DFT results

Crystal; Symmetry; Case; Method; Remark; Mean atomic volume [Å³ per atom]; lab value
ScAgSn; P-6m2; -; AM05; -; 20.4; ScAgSn (P-62m): volume 20.94 Å³/atom (293 K, diffraction)
MoVS4; P-6m2, No. 187; -; rVV10; -; 18.2; -
Ir4P4Te3S; R3, No. 146; biaxial ε_∥ = +3%, (0001) plane; HSE; -; 18.2; -
Sr4Ir4AlSnSi2; I4mm, No. 107; -; mBEEF; -; 24.6; -
WAlO4; Cmmm, No. 65; biaxial ε_∥ = +1.2%, (010) plane; MACE-MPA-0 (machine-learned potential); doubtful: it relaxed to a cell whose proportions differ from the given one's by over 8%; 10.8; unstrained WAlO4 (C2/m): volume 9.78 Å³/atom (diffraction)
Ge3Si2C; P3m1, No. 156; biaxial ε_∥ = +1%, (10-10) plane; DFT-LDA; -; 18.0; -
Zn2SeTe; P3m1; -; PET-MAD-S 1.6+D3(BJ) (machine-learned potential); -; 25.1; -
Ca2AuSb; I4/mmm, No. 139; -; DFT-LDA; -; 24.3; -
MgZn2O3; I4/mmm, No. 139; external pressure of 4.5 GPa; GGA-PBEsol; -; 9.4; -
rhombohedral barium bismuth oxide; -; -; rMS-RPBEl; -; 17.1; volume 16.52 Å³/atom (diffraction)
Au2PtZn4; R-3m, No. 166; -; PET-MAD-S 1.6 (machine-learned potential); -; 16.3; -
LiTlS; P3m1; -; r²SCAN; -; 24.6; -
Tl2PbI4; C2/m, No. 12; -; r²SCAN; -; 44.2; -
BaSrMg2Ge2; P4mm, No. 99; -; HSE; -; 27.7; -
Mg2Zn3STe4; R3m; -; PET-MAD-S 1.6 (machine-learned potential); -; 28.5; -
iron diboride; P63/mmc, No. 194; -; HSEsol; -; 7.2; FeB2 (P6/mmm): volume 8.12 Å³/atom (diffraction)
LaTeCl; P4/nmm, No. 129; -; GGA-PBEsol; -; 27.4; -
nickel monoaluminide; P6/mmm, No. 191; -; GGA-PBEsol; -; 13.7; NiAl (Pm-3m): volume 11.96 Å³/atom (diffraction)
CoPtCu; P4/nmm; -; GGA-PBEsol; -; 12.4; -
CdZn3S4; R3m, No. 160; external pressure of 1.5 GPa; GGA-PBEsol; -; 20.1; -
Y3FeNi2; P4/mmm, No. 123; -; HSE; -; 19.0; -
cubic zinc telluride; -; biaxial ε_∥ = -1.5%, (001) plane; PET-MAD-S 1.6 (machine-learned potential); -; 28.1; unstrained ZnTe (F-43m): volume 28.22 Å³/atom (diffraction)
Zn2Ge; Fm-3m, No. 225; -; HSE; -; 18.2; -
MoW3O12; Cm, No. 8; -; r²SCAN; -; 14.0; -